- CrV2C2 [P4/mbm]: GGA-PBE unit cell dimension a 5.566 Å, c-axis lattice parameter 2.925 Å
- perovskite BaZrS3: GGA-PBEsol G_Hill 31.65 GPa, Young's modulus (Voigt–Reuss–Hill average) 79.74 GPa, Hill-averaged Poisson ratio 0.260, longitudinal acoustic velocity (polycrystalline average) 4.612 km/s, polycrystalline shear wave velocity 2.628 km/s; vs experiment: Young's modulus 84.2 GPa (single crystal, nanoindentation)
- TaSiC2 [P-4m2]: GGA-PBEsol volume 12.2 Å³/atom
- Ag2HgI4 [I-4], -1.2% biaxial strain in the (001) plane: PET-OMat-S (machine-learned potential) volume 39.7 Å³/atom; vs experiment: unstrained Ag2HgI4 (I-4): volume 36.01 Å³/atom (diffraction)
- Pd8In3Sn [P-6m2]: r²SCAN unit cell dimension a 4.538 Å, c-axis lattice parameter 11.27 Å, mass density 10.86 g/cm³, mean nearest-neighbour (NN) spacing 2.686 Å, distance from tin to the closest atom in its first coordination shell 2.620 Å, maximum first-shell Sn–neighbour separation r_max 2.973 Å
- Pb2SSe [P-4m2]: DFT-LDA (remark: without LO-TO splitting) highest-frequency Γ mode without LO–TO splitting 194 cm⁻¹
- Co2PtNi9 [P4/mmm]: EAM (force field) G_Hill 76.33 GPa, Young's modulus (Voigt–Reuss–Hill average) 201.9 GPa, elastic constant C11 247.9 GPa, elastic constant C12 162.2 GPa, elastic constant C13 161.4 GPa, elastic constant C33 240.6 GPa
- Li4Nb3Mn3Te2O16 [Cm], -1.2% uniaxial strain along [010]: r²SCAN (remark: not the ground state) maximum first-shell Mn–neighbour separation r_max 2.242 Å, average Poisson strain 0.313 %
- HgSO4 [F-43m]: GGA-PBEsol (remark: doubtful) direction-averaged hole mass mh (harmonic mean) 6.505 m0
- HgGeCl6, sheet: r2SCAN+rVV10 conduction band minimum below the vacuum level 4.86 eV
- Mg3InGaO6 [R3m], -1.5% uniaxial strain along [0001]: r²SCAN calculated smallest valence-to-conduction band gap at the same k-point 2.810 eV
- CsPd2F5 [Imma]: GGA-PBE volume 18.4 Å³/atom; vs experiment: volume 17.03 Å³/atom (diffraction)
- Pt2CoNi [P2/m]: EAM (force field) min. optical phonon freq. at Γ (imag. as negative) 71.58 cm⁻¹
- Ga2AlP3 [I-4m2]: GGA-PBEsol volume 20.2 Å³/atom
- YSc4N5 [Immm]: PET-OMat-S (machine-learned potential) E_form -1.90 eV/atom
- NbWHf2O8 [Cm]: PET-OMat-S (machine-learned potential) (remark: doubtful: it relaxed to a cell whose proportions differ from the given one's by over 8%; without LO-TO splitting) highest-frequency Γ mode without LO–TO splitting 755 cm⁻¹
- LaYAl2O6 [I-42m], +3% biaxial strain in the (001) plane, other dimensions held: GGA-PBE electron band mass 0.73 m0
- LaPtSn [P-62m]: GGA-PBE volume 24.2 Å³/atom; vs experiment: LaPtSn (Pnma): volume 23.63 Å³/atom (diffraction)
- Hf3Zr3SiC2N3 [Cm], +0.8% biaxial strain in the (001) plane: GGA-PBEsol mean density of states in a window of roughly ±0.4 eV centred on EF 0.281 states/eV per atom, E_strain 2.049 meV per atom, mean in-plane stress σ∥ (positive = tensile) 3.256 GPa
- GaAlAsSb [P3m1]: rSCAN electron band mass 0.15 m0
- 2H-AgInO2 [P63/mmc], -3% biaxial strain in the (0001) plane, other dimensions held: PET-OMAD-S+D3(BJ) (machine-learned potential) (remark: without LO-TO splitting) highest-frequency Γ mode without LO–TO splitting 701 cm⁻¹; vs experiment: unstrained AgInO2 (3-layer polytype, R-3m): highest zone-centre phonon 614 cm⁻¹ (powder, Raman)
- KScRu2O6 [Amm2]: GGA-PBEsol mean density of states in a window of roughly ±0.2 eV centred on EF 0.655 states/eV per atom, spin polarization near the Fermi level 15.48 %, largest atomic spin magnetic moment 0.370 μB
- Ti2MoFe [P2/m]: GGA-PBE mean density of states in a window of roughly ±0.2 eV centred on EF 1.124 states/eV per atom, avg. Fermi velocity vF 3.107 10⁵ m/s, spin polarization near the Fermi level -2.00 %, largest atomic spin magnetic moment 0.939 μB
- Cu3Mn3BiSb2 [P3m1]: SevenNet-0 (machine-learned potential) (remark: without LO-TO splitting) highest-frequency Γ mode without LO–TO splitting 193 cm⁻¹